rhombohedral MnHgNa2Cl6 in R3, rhombohedral, (10-11)-layered antiferromagnetic order
functional: v2-sregTM
largest atomic spin magnetic moment: 4.435 Bohr magnetons

tetragonal SnPu3 in P4mm, tetragonal, +1% (100) biaxial strain
functional: DFT (PBEsol)
remark: doubtful: the result may have an error that comes from the set-up or the analysis
largest atomic spin magnetic moment: 5.041 Bohr magnetons

trigonal VTi2S2Se4 in P3m1, trigonal
functional: sX-LDA
largest atomic spin magnetic moment: 1.968 Bohr magnetons

tetragonal IrCr5 in P4/mmm, tetragonal, under an applied pressure of 4 GPa
functional: DFT (PBEsol)
remark: doubtful
largest atomic spin magnetic moment: 0.291 Bohr magnetons

rhombohedral FeScO3 in R-3c, rhombohedral
functional: hybrid DFT (HSE06)
largest atomic spin magnetic moment: 4.251 Bohr magnetons
experiment: FeScO3 (R3c): ordered moment 3.71 μB (for Fe, roughly, at 5 K)

hexagonal VW3Te8 in P-6m2, hexagonal
functional: rev-vdW-DF2
largest atomic spin magnetic moment: 0.828 Bohr magnetons

trigonal CrNaRb2I6 in P-3m1, trigonal
functional: r²SCAN0
largest atomic spin magnetic moment: 3.339 Bohr magnetons

monoclinic AlTi2BaO6 in Cm, monoclinic, uniaxially strained by -1% along [001]
functional: DFT (r2SCAN)
largest atomic spin magnetic moment: 0.756 Bohr magnetons
strain energy: 1.232 meV atom⁻¹
σ_uniaxial (tensile > 0): -3.236 GPa

monoclinic Cu2USr2S5 in C2/m, monoclinic, applied [001]–[010] shear of +3%
functional: optPBE-vdW
largest atomic spin magnetic moment: 1.976 Bohr magnetons

H4MnNBr3 in P63
functional: DFT (r2SCAN)
remark: not the ground state
largest atomic spin magnetic moment: 4.508 Bohr magnetons

C6H8Cl6Cu2N4 in P-1, -0.8% biaxial strain in the (001) plane
functional: r²SCAN+D3(BJ)
remark: not the ground state
largest atomic spin magnetic moment: 0.579 Bohr magnetons
strain energy: 0.217 meV atom⁻¹
direction-averaged in-plane stress σip (positive for tension): -0.344 GPa

Ca2RuCu3O6 in C2/m
functional: DFT (r2SCAN)
largest atomic spin magnetic moment: 2.002 Bohr magnetons

LaV2O6 in C2/m, +1.5% biaxial strain in the (010) plane
functional: vdW-DF2
largest atomic spin magnetic moment: 0.506 Bohr magnetons
strain energy: 1.379 meV atom⁻¹
direction-averaged in-plane stress σip (positive for tension): 1.069 GPa

Rb2FeF5 in P4/mmm, -3% uniaxial strain along [001]
functional: LDA+U
largest atomic spin magnetic moment: 4.276 Bohr magnetons
experiment: unstrained Rb2FeF5 (Pnma): ordered moment 3.4 μB (for Fe, extrapolated to low temperature, non-collinear, neutron diffraction)

Na2ScCrSe4 in P2/m, spins parallel
functional: hybrid DFT (HSE06)
largest atomic spin magnetic moment: 3.134 Bohr magnetons

Rb2MgMnF6 in P4/mmm, +1.5% biaxial strain in the (001) plane
functional: DSH
remark: not the ground state
largest atomic spin magnetic moment: 4.725 Bohr magnetons

rhombohedral NpO2F2 in R-3m, rhombohedral, uniaxial ε_[11-20] = +3%, ε⊥ = 0
functional: rVV10+SOC
largest atomic spin magnetic moment: 0.841 Bohr magnetons
largest orbital moment magnitude on any atom: 0.582 Bohr magnetons

rhombohedral NiCrF6 in R-3, rhombohedral, -1% (0001) biaxial strain
functional: DFT (r2SCAN)
largest atomic spin magnetic moment: 1.824 Bohr magnetons
strain energy: 0.385 meV atom⁻¹
direction-averaged in-plane stress σip (positive for tension): -0.564 GPa

tetragonal MnRb2CsO4 in I-4, tetragonal
functional: hybrid DFT (HSE06)
largest atomic spin magnetic moment: 1.797 Bohr magnetons

KCrF6 in R-3, spins up-up-down
functional: hybrid DFT (HSE06)
largest atomic spin magnetic moment: 0.858 Bohr magnetons
magnetic energy difference ΔE vs. the FM-start calculation: 0.032 meV per Cr atom

tetragonal SnCoF6 in I4/m, tetragonal, (110)-layered antiferromagnetic order
functional: DFT (r2SCAN)
largest atomic spin magnetic moment: 2.702 Bohr magnetons

cubic ordered K0.5Rb0.5UO3 in Fm-3m, cubic, uniaxially strained by +1% along [111]
functional: LDA+U
largest atomic spin magnetic moment: 0.853 Bohr magnetons
strain energy: 0.668 meV atom⁻¹
σ_uniaxial (tensile > 0): 1.367 GPa

orthorhombic Nb2NiO6 in Cmmm, orthorhombic
functional: N12
remark: not the ground state
largest atomic spin magnetic moment: 1.490 Bohr magnetons

rhombohedral SmKO2 in R-3m, rhombohedral, uniaxially strained by +0.75% along [11-20]
functional: hybrid DFT (HSE06)
largest atomic spin magnetic moment: 4.913 Bohr magnetons